Simulation summary

Compound & Symmetry & Case & Theory & Remark & Mean atomic volume [Å³/atom] & experiment \\
\hline
chalcopyrite cadmium silicon diarsenide & I-42d & - & DFT-HSE06 & - & 24.0 & - \\
trigonal Ga1 In2 Se1 Te2 & P-3m1 & - & optPBE-vdW & - & 28.3 & - \\
Ga3AlSb3As & Pm & - & DFT-r2SCAN & - & 27.4 & - \\
tetragonal Au2 Ti1 & P4/nmm & - & DFT-PBEsol & - & 16.7 & Au2 Ti1 (I4/mmm): volume 16.74 Å³/atom (diffraction) \\
Ta2Si & I4/mcm & +1.2% uniaxial strain along [100] & DFT-r2SCAN & - & 16.1 & - \\
PdAg3 & Pm-3m & - & DFT-r2SCAN & - & 16.6 & - \\
rhombohedral Fe1 K1 O6 Pb2 & R3 & - & DFT-HSE06 & not the ground state; doubtful: it relaxed to a cell whose proportions differ from the given one's by over 8% & 16.0 & - \\
monoclinic BaSi2 (barium silicide) & C2/m & - & vdW-DF-C09 & - & 24.9 & BaSi2 (P-3m1): volume 25.20 Å³/atom (diffraction) \\
rhombohedral In3 Te4 & R-3m & - & DFT (LDA) & - & 29.5 & - \\
trigonal Li2SnF6 (lithium hexafluorostannate) & P-31m & - & DFT-PBEsol & - & 10.8 & - \\
Mg3Hg3Se2S4 & Cm & - & DFT-HSE06 & - & 25.5 & - \\
B1 aluminium nitride & - & - & DFT-r2SCAN & - & 8.2 & AlN (P63mc): volume 10.43 Å³/atom (diffraction) \\
tetragonal Mg1 Se2 Zn1 & P-4m2 & 2 GPa & DFT-PBEsol & - & 23.4 & - \\
ScCN2F & Cmcm & - & DFT-r2SCAN & - & 10.6 & - \\
hexagonal Ga2 Rh3 Y1 & P6/mmm & - & DFT-PBEsol & - & 16.6 & - \\
tetragonal Fe1 Mn4 & I4/m & - & DFT-r2SCAN & not the ground state; doubtful & 10.3 & - \\
Sc2Co3PtAg2 & Fmmm & - & r2SCAN+rVV10 & - & 14.9 & - \\
WMoSi2C4 & P3m1 & - & SevenNet-0 (machine-learned potential) & - & 11.5 & - \\
trigonal B1 Cu1 Pt2 & P-3m1 & - & DFT-r2SCAN & - & 13.1 & - \\
tetragonal Cu1 Ir2 Pt1 & P4/mmm & - & HSEsol & - & 13.5 & - \\
Cu3SbS4 & P-43m & -1.2% uniaxial strain along [111] & DFT-r2SCAN & - & 19.3 & unstrained Cu3SbS4 (I-42m): volume 19.55 Å³/atom (diffraction) \\
orthorhombic Al2 La2 Sc1 & Cmmm & - & mBEEF & doubtful: it relaxed to a cell whose proportions differ from the given one's by over 8% & 27.6 & - \\
LiBa4CuC2O10 & I-42m & +0.75% uniaxial strain along [100] & PET-OMAD-S+D3(BJ) (machine-learned potential) & - & 13.5 & - \\
orthorhombic Cr1 Nb5 & Cmmm & -2.4% isotropic strain within the (010) plane & DFT-r2SCAN & - & 16.8 & - \\
cubic Al3 In1 N4 & P-43m & - & r2SCAN+D4 & - & 11.5 & - \\
β-ZrSi & Cmcm & +3% biaxial strain in the (010) plane & MACE-MPA-0 (machine-learned potential) & - & 18.5 & unstrained ZrSi (Cmcm): volume 17.49 Å³/atom (diffraction) \\
tetragonal Br1 Cl4 I1 Rb2 Se1 & I4mm & - & BLYP & - & 37.6 & - \\
Mo2N & P-31m & - & DFT (LDA) & - & 11.8 & Mo2N (I41/amd): volume 11.76 Å³/atom (diffraction) \\
Mg3ZnO4 & Pm-3m & +2% biaxial strain in the (001) plane & rigid-ion Morse (force field) & - & 9.7 & - \\
rhombohedral MgHfO3 (magnesium hafnate) & R3c & - & PET-OMAD-S (machine-learned potential) & - & 11.3 & - \\
trigonal Ca2 Zn3 & P-3m1 & - & DFT-PBEsol & - & 25.0 & - \\
tetragonal Cu1 La1 Y2 & P4mm & - & DFT-HSE06 & - & 29.3 & - \\